Computed values

crystal; symmetry; functional; volume [Å³ per atom]; experiment
Ir2BaP2; I4/mmm, no. 139; PET-OMAD-S (machine-learned potential); 19.5; volume = 19.58 Å³/atom (diffraction)